Calculated properties

galena (PbS) in #225 (+4.5% shear, axes [110] and [001]) was studied in rVV10, where its lowest zone-center optical phonon frequency (negative if imaginary) equals 42.43 1/cm.
TiMoSi4C6 in Pmm2 was studied in GGA-PBEsol, where its mean density of states in a window of roughly ±0.4 eV centred on E_F equals 0.234 states/eV per atom, its shear modulus (VRH average) equals 82.28 GPa, its Young's modulus (Voigt–Reuss–Hill average) equals 218.7 GPa, its Poisson's ratio (Hill) equals 0.329, its aggregate compressional wave velocity V_P equals 8.901 km/s and its transverse wave speed c_T in a polycrystalline solid equals 4.491 km/s.
Zr2HfGeO8 in #35 (using the HfTi2GeO8 cell parameters) was studied in GGA-PBEsol, where its calculated electronic band gap equals 2.81 eV.
strontium bismuth selenide (SrBi2Se6) in #162 was studied in SCAN, where its mean density of states in a window of roughly ±0.2 eV centred on E_F equals 0.425 states/eV per atom.
Within GGA-PBEsol, TaRb2SI5 in #107 (using the Rb2TaSBr5 cell parameters) is found to have a lowest zone-center optical phonon frequency (negative if imaginary) of -35.41 1/cm.
Pt3CuAl2 in P4/mmm was studied in r²SCAN, where its ρλ along the c-axis equals 25.92 10⁻¹⁶ Ω m².
Within CHGNet 0.3.0 (machine-learned potential), gamma-Rh2SrAs2 (+1.2% uniaxial strain parallel to [001]) (remark: without LO-TO splitting) is found to have an ω_max(Γ) of 219 1/cm.
Within DSH, HfSi5C6 in #146 ((0001)-plane biaxial strain: -3%) is found to have a calculated direct gap E_g,dir of 3.188 eV.
Within LDA, barium strontium calcium selenide (BaSr2CaSe4) in #65 ((010) plane strained biaxially by +1.5%, remaining dimensions unchanged) is found to have an E_strained − E_unstrained of 4.651 meV per atom and a half-trace of the in-plane stress tensor (compression negative) of 1.823 GPa.
Nb2PtAl3 intermetallic in #194 (using the Nb2NiAl3 cell parameters) was studied in HSE, where its calculated electronic band gap equals 0.00 eV.
Within HSE, Ge2STe in #160 (at 2 GPa) is found to have a calculated electronic band gap of 0.70 eV.
Pb3Mg2S3Se2 in #166 was studied in optB88-vdW, where its effective mass of electrons equals 0.30 m_e.
Within OFR2, CaO2 in Cmcm is found to have a cell volume per atom of 13.7 A^3/atom.
TaW2Mo5 intermetallic in #139 was studied in HSE, where its bulk elastic modulus equals 286 GPa.
yttrium hafnium niobium silicide (Y2HfNbSi2) in #115 (using the Y2TaNbSi2 cell parameters) was studied in r²SCAN, where its e-ph resistivity at 300 K (I ∥ ab) equals 53.66 micro-ohm cm, its phonon contribution to the c-axis resistivity at 300 K equals 115.3 micro-ohm cm, its λ_ep equals 0.374 and its electronic mean free path at T = 300 K equals 3.915 nm.
Within SCAN+rVV10, Lu4SiGe3O14 in #166 is found to have a calculated direct gap E_g,dir of 4.517 eV.
Ga4AlP3As2 in R3m was studied in MACE-MPA-0+D3(BJ) (machine-learned potential), where its ΔE_f equals -0.40 eV/atom.
Ta in #229 (+1% uniaxial strain parallel to [001]) was studied in HSE, where its mean density of states in a window of roughly ±0.2 eV centred on E_F equals 1.062 states/eV per atom and its ⟨v_F⟩ equals 7.098 10⁵ m/s.
scandium gallium nitride (Sc2GaN3) in #164 ((0001)-plane biaxial strain: -1%) was studied in r²SCAN, where its ε_⊥ (normal to the (0001) plane) equals 0.448 %.
In3AlAs2Sb2 in Cmm2 was studied in CAM-B3LYP, where its calculated direct gap E_g,dir equals 2.783 eV.
magnesium cadmium mercury sulfide (MgCdHg2S4) in #8 was studied in r²SCAN, where its ΔE_f equals -0.73 eV/atom.
FeSi-type RuGe (-3% uniaxial strain parallel to [001]) was studied in GGA-PBEsol, where its lowest zone-center optical phonon frequency (negative if imaginary) equals 112.5 1/cm.
3R-InAgO2 (+2.4% uniaxial strain parallel to [1-100]) was studied in rMS-RPBEl, where its cell volume per atom equals 15.4 A^3/atom. When unstrained InAgO2 (R-3m) is measured, the volume is 14.63 Å³/atom (diffraction).
Within r²SCAN, barium strontium tin telluride (BaSrSn2Te4) in #10 is found to have a cell volume per atom of 36.9 A^3/atom.